Compound & Space group & Case & Method & Theoretical band gap [eV] & measured \\
\hline
(100)-oriented orthorhombic CoNiSi surface & Pnma & t_film = 7.4 Å & PBEsol & 0.00 & - \\
(001)-oriented orthorhombic Cu3Zn2 surface & Immm & t_film = 6.7 Å & PBE & 0.00 & - \\
α-PbO2-type SnO2 & Pbcn & (001) surface, 10.5 Å film & HSE06@PBE & 2.09 & SnO2 (Pbcn): band gap = 3.74 eV (film, optical transmission) \\
(001)-oriented monoclinic Ge2Si3 surface & C2/m & H-terminated 5.3 Å slab & PBE0@PBE & 3.64 & - \\
rhombohedral SnBiSbTe4 & R3m & two-dimensional crystal, 2 monolayers & HSE06@PBE & 0.70 & - \\
beta-Si3N4 & P63/m & - & revPBE+D3(BJ) & 4.38 & Si3N4 (amorphous): band gap = 5.0 eV (298 K) \\
zabuyelite (lithium carbonate) & C2/c & - & HSE06@PBE & 7.22 & optical gap = 7.5 eV (roughly, between 7.1 and 7.6 eV by the onset's assumed shape, at 295 K, by reflection electron energy loss spectroscopy) \\
rhombohedral graphite (C) & R-3m & sheet, 3 layers & HSE03 & 0.00 & C (graphene, P6/mmm): band gap = 0.0 eV (monolayer) \\
(100)-oriented orthorhombic V2RuCoSi2 surface & Pmn2_1 & t_film = 5.5 Å & PBE & 0.00 & - \\
NaGaGe2O6 clinopyroxene & - & - & PBE & 2.85 & - \\
ZnSiN2 & R3m & (11-20) surface, 6.2 Å film & PBE0@PBE & 3.44 & - \\
triclinic SnPbSi3Ge5 & P1 & - & r2SCAN+rVV10 & 0.47 & - \\
Nb3Au2 & - & film, in (001) orientation,, ~8 Å thick, outermost Au replaced by Cd & PW91 & 0.00 & - \\
HfTiSi4 & C2/m & (001) surface, 6.4 Å film & LDA & 0.00 & - \\
monoclinic hafnium tetrabromide & P2/c & - & rev-vdW-DF2 & 3.04 & - \\
TlIn & R-3m & (11-20) surface, 10.4 Å film & r2SCAN & 0.00 & bulk TlIn (phase not stated): band gap = 0 eV (a metal, no gap) \\